DFT results

[BLYP] CsSrCl3 (P4/mbm): energy of formation = -2.62 eV per atom
[r²SCAN] AgInS2 (Pna21), (100) surface, 3.5 Å film: calculated smallest direct gap = 2.336 eV [experimental value: bulk AgInS2 (Pna21): band gap 2.01 eV (10 K, photoluminescence)]
[TM] Ca4InSb (P4/mmm), neutral In vacancy, 24-atom cell: density of states within about 0.4 eV of the Fermi level = 0.550 states/eV per atom
[r²SCAN+SOC] Zr4NiCu intermetallic (P4/mcc), neutral Cu-on-Zr antisite, 24-atom simulation cell: density of states within about 0.4 eV of the Fermi level = 1.053 states/eV per atom
[rev-vdW-DF2] InGa3Te2Se2 (Cm), two-dimensional (2D) nanosheet, 1-layer slab (remark: doubtful): electron affinity = 4.74 eV
[PBEsol] NiAuSnBi intermetallic (P3m1), (11-20) facet, 6.3-Å-thick slab: surface energy = 0.89 J/m²
[HSE06] Al5NAs4 (Cm), neutral vacancy on the Al sublattice (site 5 of 5), 50-atom simulation cell: calculated widest gap near the Fermi level = 1.357 eV, calculated gap between filled and empty levels = 0.000 eV
[r²SCAN] La2Ag2Al3 intermetallic (C2/m), Ga atom occupying an Al lattice site (5-fold site), 1 of 12 replaced: lattice constant a = 10.98 Å, lattice constant b = 4.611 Å, lattice constant c = 6.855 Å, mean distance from the doped site to its 5 nearest neighbours = 2.732 Å, change in volume per atom = -0.113 %
[HSE06] GdCrO4 (I41/amd), (110) surface, 10.1 Å film: net moment = 1.33 μB per atom
[r²SCAN] RhAu3Cu4 intermetallic (C2/m): density of states within about 0.2 eV of the Fermi level = 0.309 states/eV per atom
[r²SCAN+rVV10] beryllium telluride (F-43m), Fe atom occupying a Be lattice site, 1 of 16 replaced: net spin moment of the cell = 4 μB, largest spin moment on one atom = 3.375 μB
[HSE06] Sc2NiGa intermetallic (P4/mmm), (110) facet, 4.5-Å-thick slab (remark: doubtful: it includes the strain energy of another functional's geometry): surface energy = 1.36 J/m²
[r²SCAN+D3(BJ)-ATM] aluminium monoxycarbide (P-4m2), neutral vacancy on the O sublattice, vs. pure elements, 32 atoms/cell: defect formation energy = 6.68 eV
[PBEsol] Heusler HfNi2Al, (110) facet, 8.5-Å-thick slab: density of states within about 0.2 eV of the Fermi level = 0.575 states/eV per atom
[r²SCAN] SnPt11Al4 intermetallic (Pm), near configuration (remark: doubtful): interaction energy of the pair (negative for attraction) = 0.779 eV
[PBEsol] Ca2BiPO6 (Cmc21): mean electron mass = 0.93 electron masses